According to MGGAC, GaAl<sub>2</sub>N<sub>3</sub> (space group No. 129) (under 10 GPa) has a calculated E<sub>g</sub> of 3.85 eV. As measured, GaAl2N3 (alloy, P63mc) has a band gap of 4.87 eV (film, optical transmittance and reflectance).